intermetallic TaV4Mo [No. 65]; PET-OMat-S (machine-learned potential); bulk modulus: 183 GPa
intermetallic Y2Pt3Pd3 [No. 47], biaxial ε∥ = +3%, (001) plane; WC; density of states within about 0.2 eV of the Fermi level: 0.716 states/eV per atom
tin disulfide [No. 14]; LDA; calculated band gap: 1.8 eV; vs measured: SnS2 (P-3m1): band gap = 2.21 eV (single crystal, grown by chemical vapor transport)
intermetallic YSc2Pd3 [No. 123], biaxial ε∥ = +1.6%, (001) plane; PBEsol; density of states within about 0.2 eV of the Fermi level: 0.668 states/eV per atom; mean in-plane stress, positive in tension: 2.843 GPa
CaFeOSe [No. 4]; PBEsol; largest spin moment on one atom: 3.045 μB; vs measured: CaFeOSe (Cmc21): ordered moment = 3.52 μB (for Fe, 5 K, powder neutron diffraction)
intermetallic Ir2In5 [No. 15]; HSE06; energy of formation: -0.3 eV/atom
intermetallic Co9AuSn2 [No. 164]; PBEsol; net moment: 1.0 μB/atom
niobium tantalum vanadium germanide (Nb2TaVGe2) [No. 71], at the lattice parameters of Zr2TaVGe2; MACE-MPA-0 (machine-learned potential); bulk modulus: 103 GPa
SnVPt2Se8 [P2/m]; rVV10; volume: 23 Å³/atom
zinc tungsten sulfide (ZnWS4) [No. 13]; PET-OMAD-S (machine-learned potential); bulk modulus: 24 GPa
strontium scandium oxide (Sr2Sc2O5) [No. 123], biaxial ε∥ = -2.25%, (100) plane; PBEsol; calculated band gap: 2.1 eV
intermetallic Nb5Cd2 [No. 139]; r²SCAN; density of states within about 0.2 eV of the Fermi level: 0.804 states/eV per atom
magnesium cadmium telluride (MgCd5Te6) [No. 156]; HSE06 (remark: doubtful: it includes the strain energy of another functional's geometry); energy of formation: -0.7 eV/atom
LaIr2AsSi [I4mm]; PET-OMat-S (machine-learned potential); volume: 18 Å³/atom
Cu5Al4 [I4/mmm]; MACE-MPA-0 (machine-learned potential); lowest optical phonon at the zone centre (negative if imaginary): 106.6 cm⁻¹
Mn2CoAl [F-43m], +1.5% biaxial strain in the (110) plane; MACE-MPA-0 (machine-learned potential); energy relative to the unstrained cell: 4.481 meV/atom; mean in-plane stress, positive in tension: 3.969 GPa
intermetallic MnPd3 [No. 194]; vdW-DF2; density of states within about 0.2 eV of the Fermi level: 0.909 states/eV per atom; largest spin moment on one atom: 4.111 μB; vs measured: MnPd3 (I4/mmm): ordered moment = 4 μB (powder, for Mn, neutron diffraction)
titanium vanadium carbide (Ti5VC2) [No. 6]; PET-OMat-S (machine-learned potential); shear modulus (Hill average): 60.40 GPa; Young's modulus (Hill average): 157.6 GPa; Poisson's ratio (Hill average): 0.304; longitudinal speed of sound in a polycrystal: 6.802 km/s; transverse speed of sound in a polycrystal: 3.608 km/s; elastic Debye temperature: 497.4 K
TaMnAl2 [P4/mmm]; HSE06 (remark: doubtful: it relaxed to a cell whose proportions differ from the given one's by over 8%); bulk modulus: 109 GPa
Sr4Rh2Au2CN [No. 139]; PBEsol+DMFT; largest lasting moment of a d shell in the paramagnet: 0.000 μB; largest instantaneous moment of a d shell: 1.185 μB; mass enhancement of the quasiparticles: 1.022
BaLaPSe [No. 160]; PBEsol; hole mass (harmonic mean over directions): 0.528 m_e; shear modulus (Hill average): 31.83 GPa; Young's modulus (Hill average): 80.14 GPa; elastic constant C11: 96.06 GPa; elastic constant C12: 30.22 GPa
CsScHgF6 [P312]; r2SCANh; calculated smallest direct gap: 4.980 eV
IrAsTe [No. 29], uniaxially strained by -2.25% along [010], zero transverse strain; r²SCAN (remark: doubtful); hole mass (harmonic mean over directions): 0.336 m_e
intermetallic Pt5Cu [No. 187]; EAM (force field) (remark: without LO-TO splitting); top optical phonon: 233 cm-1